Simulation summary

LaAg(IO3)4 (space group Cc) by r²SCAN+rVV10 (remark: without LO-TO splitting) -> top optical phonon 838 cm⁻¹
Be3TiN3 (space group P-6m2) by r²SCAN+rVV10 -> density 3.67 g/cm³, energy above competing phases 89 meV/atom, cohesive energy 5.81 eV/atom, states at Fermi level 0.08 per eV per atom
Ra2SrCl6 (space group Immm) by PBEsol, harmonic -> lowest optical phonon at Γ (negative if imaginary) by PBEsol 47 cm⁻¹, highest phonon at Γ without the LO shift by PBEsol 186 cm⁻¹, lowest phonon among the waves that double the cell (negative if imaginary) by PBEsol 30 cm⁻¹, most imaginary phonon (negative, or 0 if there is none) by PBEsol 0 cm⁻¹, top of the phonon spectrum by PBEsol 202 cm⁻¹, mean phonon frequency by PBEsol 118 cm⁻¹
GeSiCl (space group P-3m1) by HSE -> calculated band gap 1.78 eV
BaNiSn3 (space group I4mm) by r²SCAN -> net moment 0.00 μB per atom
Ti4CdInC2 (space group P-6m2) by GGA-PBEsol -> net moment 0.00 μB per atom
aluminium nitride (AlN) (space group F-43m) by HSE -> calculated least direct gap 5.55 eV [experiment: AlN (F-43m): smallest direct gap 5.93 eV (film, spectroscopic ellipsometry)]
Zn7Se5Br4 (space group I-4m2) by r²SCAN+rVV10 -> density-of-states mass of the electrons 0.21 mₑ, electron mass in the lightest direction 0.18 mₑ, electron mass in the heaviest direction 0.35 mₑ, electrons' distance to the next band at their edge 0.90 eV, density-of-states mass of the holes 2.32 mₑ, hole mass in the lightest direction 0.58 mₑ